Simulation summary

orthorhombic BaTiO3, biaxially strained by -1.5% in the (010) plane by HSE06 => calculated minimum direct band gap 3.712 eV [experimental value: unstrained BaTiO3 (P4mm): smallest direct gap = 3.05 eV (298 K, optical absorption)]
Hf2ZrS6, two-dimensional structure, biaxial in-plane strain ε = +1% by rev-vdW-DF2 (remark: doubtful) => conduction-band effective mass 0.48 m_0
IrCuAl2 (space group P4/mmm) by PET-MAD-S 1.6 (machine-learned potential) => volume 13.2 Å³/atom
InAl2P2As (space group P3m1) by PET-OMat-S (machine-learned potential) => bulk modulus 67 GPa
ReFe3N (space group Pm-3m) by PBEsol => D_calc 11.65 g/cm³, avg. NN distance r_NN 2.026 Å, length of lattice vector a 3.743 Å, average distance from the Re site to its 12 nearest neighbors 2.646 Å
alpha-Fe by RPBE => net spin moment 2.24 Bohr magnetons per atom [experimental value: saturation moment per atom = 2.219 μB (0 K)]
ZrTiO4 (space group I-4m2), +1% uniaxial strain along [110], other dimensions held by PBEsol (remark: without LO-TO splitting) => ω_max(Γ) 646 1/cm [experimental value: unstrained ZrTiO4 (zirconium titanate, Zr/Ti disordered, Pbcn): highest zone-centre phonon = 790 cm⁻¹ (powder, Raman spectroscopy)]
Sn2GeSiO8 (space group C2), -1.5% uniaxial deformation along [100] by PBEsol => length of lattice vector a 6.909 Å, cell parameter along the b axis 7.026 Å, unit cell dimension c 7.693 Å, D_calc 4.145 g/cm³, avg. NN distance r_NN 1.742 Å, d_min(O–first shell) 1.639 Å